K6PtSb2 in R-3m | r2SCAN+rVV10 | V/N 35.3 Å³/atom
AgCu<sub>72</sub>Si<sub>23</sub> in P-6m2, no. 187 | DFT (PBEsol) | V/N 11.6 Å³/atom
AlCo<sub>2</sub>Fe<sub>2</sub> in R-3m, no. 166 | r2SCAN+rVV10 | V/N 11.5 Å³/atom
SnTi<sub>4</sub>Se<sub>8</sub> in P-3m1, no. 164 | r2SCAN+rVV10 | V/N 24.4 Å³/atom
BiNaSe<sub>2</sub> in R-3m, no. 166 | r2SCANh | V/N 26.8 Å³/atom
HoB in R-3m, no. 166 | r2SCAN+D4 | V/N 16.5 Å³/atom
Pd<sub>31</sub>La<sub>16</sub>B<sub>32</sub>C<sub>16</sub>Sb in I-42m, no. 121 | r2SCAN meta-GGA | V/N 13.5 Å³/atom
Ca3AlN3 in P63/m | r2SCAN meta-GGA | V/N 16.0 Å³/atom
SrBiO2Cl in Cmcm | r2SCAN+rVV10 | V/N 19.6 Å³/atom
Ba<sub>2</sub>O<sub>2</sub>F<sub>2</sub> in C2/m, no. 12 | r2SCAN+rVV10 | V/N 17.7 Å³/atom
Mn4Fe8Ge3Si in C2/m | r2SCAN meta-GGA | V/N 11.6 Å³/atom
double perovskite IrYBa<sub>2</sub>O<sub>6</sub> | r2SCAN meta-GGA | V/N 14.6 Å³/atom
Zr<sub>7</sub>RhBa<sub>16</sub>O<sub>32</sub> in P4/mmm, no. 123 | r2SCAN0 | V/N 16.5 Å³/atom
Al<sub>8</sub>CuSi<sub>7</sub>O<sub>28</sub> in P1, no. 1 | r2SCAN meta-GGA | V/N 10.7 Å³/atom
Ta2GeB in P63/mmc | r2SCAN meta-GGA | V/N 14.7 Å³/atom
TiNi<sub>2</sub>Si in Fm-3m, no. 225 | r2SCAN meta-GGA | V/N 11.8 Å³/atom
Nb<sub>3</sub>CrS<sub>6</sub> in P6<sub>3</sub>22, no. 182 | r2SCAN meta-GGA | V/N 17.7 Å³/atom
NiV9O15 in P-1 | r2SCAN meta-GGA | V/N 9.9 Å³/atom
Zn<sub>16</sub>Si<sub>8</sub>O<sub>31</sub>Se in P1, no. 1 | r2SCANh | V/N 11.5 Å³/atom
GeMo<sub>2</sub>O<sub>8</sub> in P2/c, no. 13 | HSE06 hybrid DFT | V/N 11.1 Å³/atom
IrNiCl<sub>6</sub> in C2, no. 5 | r2SCAN+rVV10 | V/N 21.6 Å³/atom
RbGe<sub>3</sub>As<sub>3</sub> in Pnma, no. 62 | r2SCAN+rVV10 | V/N 26.1 Å³/atom
Sb<sub>2</sub>TeS<sub>2</sub> in R-3m, no. 166 | optB86b-vdW | V/N 27.0 Å³/atom
DyLiRb<sub>2</sub>Br<sub>6</sub> in Fm-3m, no. 225 | r2SCAN+rVV10 | V/N 31.9 Å³/atom [measured: DyLiRb2Br6 (I4/mmm): volume = 32.70 Å³/atom (diffraction)]